crystal	space group	system	functional	remark	result	measured
Cu4RhTa	F-43m	-	optB86b-vdW	-	mean density of states in a window of roughly ±0.2 eV centred on E_F 0.313 states/eV per atom	-
Mn4WTa5	P4/mmm	-	PBEsol	-	mean density of states in a window of roughly ±0.2 eV centred on E_F 0.510 states/eV per atom	-
CuPt6Zr	P4/mmm	-	r²SCAN	-	mean density of states in a window of roughly ±0.2 eV centred on E_F 0.838 states/eV per atom	-
Al6CuRu2	C2/m	-	SCAN	-	mean density of states in a window of roughly ±0.2 eV centred on E_F 0.189 states/eV per atom	-
SnTi2	P6_3/mmc	-	r²SCAN	doubtful: the average over energy may be far from the value at the Fermi level itself, and can even change the other way	mean density of states in a window of roughly ±0.2 eV centred on E_F 0.472 states/eV per atom	-
PdCoFe2	Cmmm	-	r²SCAN	-	mean density of states in a window of roughly ±0.2 eV centred on E_F 0.540 states/eV per atom; spin polarisation in the vicinity of the Fermi level -54.67 %; largest single-site spin moment (m_max) 3.058 μ_B	-
Fe3Sn2	R-3m	-1.5% biaxial strain in the (0001) plane	mBEEF	-	mean density of states in a window of roughly ±0.2 eV centred on E_F 0.414 states/eV per atom; spin polarisation in the vicinity of the Fermi level -2.94 %; largest single-site spin moment (m_max) 2.329 μ_B	unstrained Fe3Sn2 (R-3m): ordered moment = 2.1 μB (single crystal, for Fe, 5 K, saturation magnetization per Fe)
Cu5Ag4	I4/mmm	-	LDA	-	mean density of states in a window of roughly ±0.2 eV centred on E_F 0.311 states/eV per atom	-
Ni2Nb3	P6_3/mmc	+1.12% shear strain between [11-20] and [0001]	r2SCAN+rVV10	-	mean density of states in a window of roughly ±0.2 eV centred on E_F 1.097 states/eV per atom; E(ε) − E(0) 0.488 meV atom⁻¹; shear stress σ_s 0.842 GPa	-
CrGa2As2	Ibam	-	r²SCAN	-	mean density of states in a window of roughly ±0.2 eV centred on E_F 0.094 states/eV per atom; spin polarisation in the vicinity of the Fermi level 32.59 %; largest single-site spin moment (m_max) 2.133 μ_B	-
Au3Li7	C2/m	-	HISS	-	mean density of states in a window of roughly ±0.2 eV centred on E_F 0.281 states/eV per atom	-
FePd3Ni2	Cmmm	-	PBEsol	-	mean density of states in a window of roughly ±0.2 eV centred on E_F 0.935 states/eV per atom; spin polarisation in the vicinity of the Fermi level -64.69 %; G_Hill 88.16 GPa; isotropic Young's modulus in the Voigt–Reuss–Hill (VRH) scheme 231.5 GPa; largest single-site spin moment (m_max) 3.166 μ_B; ν_VRH 0.313	-
Nb3TaAs2P2	C2	+4.5% biaxial strain in the (001) plane	LDA	-	mean density of states in a window of roughly ±0.2 eV centred on E_F 0.213 states/eV per atom	-
Pt3Pd2Co3	P3m1	-	r²SCAN	-	mean density of states in a window of roughly ±0.2 eV centred on E_F 0.904 states/eV per atom; spin polarisation in the vicinity of the Fermi level -62.99 %; largest single-site spin moment (m_max) 2.164 μ_B	-
CoRu3NbHf3	Amm2	-	BEEF-vdW	-	mean density of states in a window of roughly ±0.2 eV centred on E_F 0.520 states/eV per atom; spin polarisation in the vicinity of the Fermi level 24.33 %; largest single-site spin moment (m_max) 1.302 μ_B	-
Bi2SnMg	P4/mmm	on the lattice of CdSnBi2	MN15-L	doubtful	mean density of states in a window of roughly ±0.2 eV centred on E_F 0.540 states/eV per atom; average Fermi velocity 7.423 10⁵ m/s	-
NiMo3W2	Cm	-	AM05	-	mean density of states in a window of roughly ±0.2 eV centred on E_F 0.839 states/eV per atom	-
TaC	Cmcm	on the lattice of TaB	TM	-	mean density of states in a window of roughly ±0.2 eV centred on E_F 0.486 states/eV per atom; average Fermi velocity 6.386 10⁵ m/s	-
V3NbRu2	P4/mmm	-	LDA	-	mean density of states in a window of roughly ±0.2 eV centred on E_F 1.087 states/eV per atom	-
Ga4NP2Sb	P3m1	-	HSE06	-	mean density of states in a window of roughly ±0.2 eV centred on E_F 0.077 states/eV per atom	-
Sn2NbS3Se3	R3	at 4 GPa	rev-vdW-DF2	doubtful: the average over energy may be far from the value at the Fermi level itself, and can even change the other way	mean density of states in a window of roughly ±0.2 eV centred on E_F 0.252 states/eV per atom	-
HfCoNiSi2	Cccm	-1.2% biaxial strain in the (001) plane	PBEsol	-	mean density of states in a window of roughly ±0.2 eV centred on E_F 0.596 states/eV per atom; E(ε) − E(0) 4.924 meV atom⁻¹; average of the two in-plane principal stresses (tension taken as positive) -4.863 GPa	-
ZnSrO2	P4/mmm	-	PBEsol+SOC	-	mean density of states in a window of roughly ±0.2 eV centred on E_F 0.090 states/eV per atom	-
Co4NiGe2	R-3m	-	BEEF-vdW	-	mean density of states in a window of roughly ±0.2 eV centred on E_F 0.942 states/eV per atom; spin polarisation in the vicinity of the Fermi level -34.47 %; largest single-site spin moment (m_max) 0.634 μ_B	-
W2MoSe3Te3	P3m1	-	SG4	-	mean density of states in a window of roughly ±0.2 eV centred on E_F 0.363 states/eV per atom	-
D022 Pd3Ta	-	-	LDA	-	mean density of states in a window of roughly ±0.2 eV centred on E_F 0.364 states/eV per atom; average Fermi velocity 5.240 10⁵ m/s	-
Co2PtNb	Amm2	-	r²SCAN	-	mean density of states in a window of roughly ±0.2 eV centred on E_F 0.483 states/eV per atom; spin polarisation in the vicinity of the Fermi level -5.55 %; largest single-site spin moment (m_max) 1.369 μ_B	-
Ga5NiLu	P4/mmm	+4.5% biaxial strain in the (001) plane, other dimensions held	r2SCAN+SOC	-	mean density of states in a window of roughly ±0.2 eV centred on E_F 0.375 states/eV per atom; E(ε) − E(0) 39.70 meV atom⁻¹; average of the two in-plane principal stresses (tension taken as positive) 7.693 GPa	-
FePt2Mn	Pmmm	-	rVV10	not the ground state	mean density of states in a window of roughly ±0.2 eV centred on E_F 0.914 states/eV per atom; average Fermi velocity 3.336 10⁵ m/s; spin polarisation in the vicinity of the Fermi level -32.08 %; G_Hill 65.66 GPa; isotropic Young's modulus in the Voigt–Reuss–Hill (VRH) scheme 174.1 GPa; largest single-site spin moment (m_max) 3.676 μ_B	-
2H-TaS2	-	-1.2% uniaxial strain along [1-100]	r2SCAN+rVV10	-	mean density of states in a window of roughly ±0.2 eV centred on E_F 0.747 states/eV per atom; E(ε) − E(0) 1.572 meV atom⁻¹; uniaxial tensile stress (negative in compression) -2.255 GPa	-
Ba3BiAs4	Immm	-	PBEsol	doubtful	mean density of states in a window of roughly ±0.2 eV centred on E_F 0.374 states/eV per atom	-
Sc4AsTe4	C2/m	-	rVV10	-	mean density of states in a window of roughly ±0.2 eV centred on E_F 0.355 states/eV per atom	-